First-principles data

Ga3InO6 (Cm), +1.5% (001) biaxial strain | PBE | theoretical VBM–CBM gap: 1.44 eV; vs experiment: In0.5Ga1.5O3 (alloy, monoclinic beta-Ga2O3 type (dominant), C2/m): band gap 4.55 eV (film)
Fe3SeTe2 (P4mm), uniaxially strained by +1.5% along [100] | PBE+D3(BJ) | DOS within ~0.4 eV of E_F: 0.730 states/eV per atom | spin polarization near E_F: 5.74 % | maximum site-projected spin moment: 2.061 μ_B | energy relative to the unstrained structure: 0.890 meV atom⁻¹ | longitudinal stress in uniaxial tension (+) or compression (−): 0.983 GPa
AlGaIn2S6 (P-6m2), under 2 GPa pressure | WC | theoretical E_g^dir: 0.276 eV
HgPbTe2 (R3m) | HSE06@PBE | theoretical VBM–CBM gap: 0.89 eV
GaAl2As3 (Imm2), -2.4% uniaxial strain along [100] | GFN1-xTB (tight binding) | energy relative to the unstrained structure: 3.378 meV atom⁻¹ | longitudinal stress in uniaxial tension (+) or compression (−): -2.049 GPa
TaNi6GeSi (P-6) | PBEsol | volume per atom: 11.7 Å³/atom
CsCl-type AlIr | PBEsol | formation energy per atom: -0.91 eV per atom; vs experiment: formation enthalpy -185 kJ/mol (give or take 0.018, by direct synthesis calorimetry)
cubic calcium zirconate, under 3 GPa pressure | PBEsol | volume per atom: 13.5 Å³/atom; vs experiment: CaZrO3 (Pm-3m) at ambient pressure: volume 12.99 Å³/atom (diffraction)
Rh3LaSi2 (P6/mmm) | PBEsol (remark: without LO-TO splitting) | highest Γ-point phonon frequency: 404 cm^-1
Nb2S3Se (P-6m2), P-6m2 order with 15% unlike pairs | PET-OMAD-S (machine-learned potential) (remark: doubtful: it includes the strain energy of another functional's geometry) | formation energy per atom: -1.06 eV per atom
Al2Mo (I4/mmm) | PBEsol | DOS within ~0.2 eV of E_F: 0.930 states/eV per atom | Fermi-surface average of v_F: 3.029 10⁵ m/s
CdMgTe2 (P3m1), sheared by +1.5% between the [1-100] and [0001] axes | LDA | directional harmonic mean hole mass ⟨1/m_h*⟩⁻¹: 0.262 m₀ | energy relative to the unstrained structure: 0.247 meV atom⁻¹ | stress in shear: 0.170 GPa
Cd4HgTe5 (I-4) | PBE | theoretical VBM–CBM gap: 0.39 eV; vs experiment: Cd4HgTe5 (alloy, F-43m): band gap 1.05 eV (300 K, optical transmission)
AlSc2Ga3PN5 (P3), +4.5% (11-20) biaxial strain | PBE | directional harmonic mean hole mass ⟨1/m_h*⟩⁻¹: 0.430 m₀
C14 Laves phase Fe2Nb, sheared by +0.75% between the [0001] and [1-100] axes | PBEsol | net magnetic moment μ: 0.73 Bohr magnetons per atom
Te2GeO6 (P2_1/c), uniaxially strained by +2% along [001] | CHGNet 0.3.0 (machine-learned potential) | volume per atom: 15.8 Å³/atom; vs experiment: unstrained Te2GeO6 (P21/c): volume 14.81 Å³/atom (293 K, diffraction)